Computed values

crystal  space group  method  mean atomic volume [Å³ per atom]  observed
neodymium orthoferrite (NdFeO3)  -  revPBE+D3  12.0  volume = 11.82 Å³/atom (293 K, diffraction)
szomolnokite (FeSO4·H2O)  C2/c  r²SCAN+D4  9.9  volume = 10.10 Å³/atom (113 K, diffraction)